DFT results

AgBiS$_{2}$ (space group No. 141) was studied in DFT-PBE, where its density equals 6.90 g/cm³, its energy above competing phases equals 55 meV/atom and its cohesive energy equals 3.00 eV/atom. Measurements on AgBiS2 (matildite, P-3m1) find a density of 6.9 g/cm³ (specific gravity of mineral).
Yb3YMg3Al (space group R-3m) was studied in DFT (r2SCAN), where its density equals 5.46 g/cm³, its cohesive energy equals 2.54 eV/atom and its states at Fermi level equals 0.836 per eV per atom.
Cs$_{2}$MgI$_{2}$Br$_{2}$ (space group No. 62) was studied in r2SCAN+rVV10, where its energy of formation equals -1.75 eV per atom.
Within G0W0 with the Bethe-Salpeter equation (from r2SCAN), Ca$_{2}$SeCl$_{2}$ (space group No. 164) is found to have an energy of the lowest direct exciton by G0W0 and the Bethe-Salpeter equation of 5.41 eV and a calculated binding energy of the exciton that the optical gap counts of 0.86 eV.
NpGa$_{2}$ (space group No. 12) was studied in DFT (r2SCAN), where its energy of formation equals -0.55 eV per atom.
Within DFT-PBE, MnGa$_{3}$As$_{4}$ (space group No. 121) is found to have a volume of 23.6 Å³ per atom.
In$_{3}$Cr$_{4}$F$_{12}$ (space group No. 166) was studied in r2SCAN+U, where its largest atomic moment equals 3.21 μB, its magnetisation equals 0.62 T and its lead of parallel spins over the best other order equals 3 meV per magnetic atom.
Within hybrid DFT (HSE06), Li$_{2}$LuScTe$_{4}$ (space group No. 164) is found to have a calculated band gap of 1.37 eV.
TlCu$_{2}$Se$_{2}$ (space group No. 139) was studied in DFT (r2SCAN), where its net moment equals 0.00 μB per atom.
CoS (space group P4/nmm) was studied in r2SCAN+rVV10, where its density equals 4.82 g/cm³, its cohesive energy equals 4.39 eV/atom and its states at Fermi level equals 0.534 per eV per atom. When CoS (P63/mmc) is measured, the density is 5.45 g/cm³ (sulfur-rich CoS1+x, x = 0.04-0.13) and the cohesive energy is 4.1 eV per atom.
EuB$_{2}$O$_{4}$ (space group No. 43) was studied in DFT (r2SCAN), where its energy of formation equals -2.85 eV per atom.
Within r2SCAN+U, Co3TeO6 (space group R3) is found to have a volume of 10.8 Å³ per atom. Experiment gives Co3TeO6 (C2/c) a volume of 11.28 Å³/atom (292 K, diffraction).
Within DFT (r2SCAN), BaReO$_{3}$ (space group No. 194) is found to have a calculated band gap of 1.22 eV.
NaMgAlF$_{6}$ (space group No. 8) was studied in DFT (r2SCAN), where its volume equals 11.5 Å³ per atom.
Within r2SCAN+rVV10, CsAgCd$_{2}$P$_{2}$ (space group No. 12) is found to have a volume of 25.8 Å³ per atom.
CoAlSi (space group No. 139) was studied in DFT (r2SCAN), where its net moment equals 0.04 μB per atom.
Within DFT (r2SCAN), Mo$_{5}$SiB$_{2}$ T2 phase is found to have a density of 8.74 g/cm³, an energy above competing phases of 3 meV/atom, a cohesive energy of 6.07 eV/atom and a states at Fermi level of 0.57 per eV per atom. Measurements on it find a density of 8.81 g/cm³ (T2).
Within DFT-PBE, SrAuIn (space group No. 62) is found to have a volume of 27.1 Å³ per atom.
OsPtBe$_{2}$ (space group No. 225) was studied in DFT-PBE, where its net moment equals 0.00 μB per atom.
K2PbCl6 (space group Fm-3m) was studied in r2SCAN+rVV10, where its density equals 3.29 g/cm³, its energy above competing phases equals 15 meV/atom and its cohesive energy equals 3.01 eV/atom.
Within DFT (r2SCAN), RbPdCrF$_{6}$ (space group No. 74) is found to have an energy of formation of -2.57 eV per atom.
AlHTe (space group No. 71) was studied in DFT (r2SCAN), where its energy of formation equals -0.20 eV per atom.
Within DFT (r2SCAN), Li$_{2}$CoOS (space group No. 123) is found to have a calculated band gap of 0.98 eV.
Within r2SCAN+rVV10, RbCoMn3O8 (space group R-3m) (remark: the magnetic order is undecided) is found to have a net moment of 0.69 μB per atom.
Within DFT (r2SCAN), LiBe(SO$_{4}$)F (space group No. 9) is found to have an energy above competing phases of 27 meV/atom.
Within DFT (r2SCAN), BaZr(PO4)2 (space group P-3m1) is found to have a volume of 15.1 Å³ per atom.
Cu$_{2}$MoSe$_{4}$ (space group No. 121) was studied in DD-r2SCANH with spin-orbit coupling, where its calculated band gap equals 1.63 eV.
Within PBEsol against the same structure, Gd(OH)3 (space group P21) (compare: structure) is found to have an energy in PBEsol above the lower structure in its try's report of 26 meV per atom.
Within hybrid DFT (HSE06), Rb$_{2}$Lu$_{2}$TeS$_{3}$ (space group No. 160) is found to have a calculated least direct gap of 2.45 eV.
Within DFT (r2SCAN), CuCr3VS6 (space group R3) is found to have a net moment of 0.00 μB per atom.
Within DFT-PBE, μ-Nb$_{6}$Co$_{7}$ is found to have a largest atomic moment of 1.02 μB, a magnetisation of 0.00 T, a size of the spin polarisation at Fermi level of 0.0 % and a lead of parallel spins over the best other order of 0.0 meV per magnetic atom.
Within r2SCAN+U fit to orders, Monte Carlo, MnOF (space group No. 92) (transition: Curie) is found to have a Curie temperature by the fit to orders of 132 K.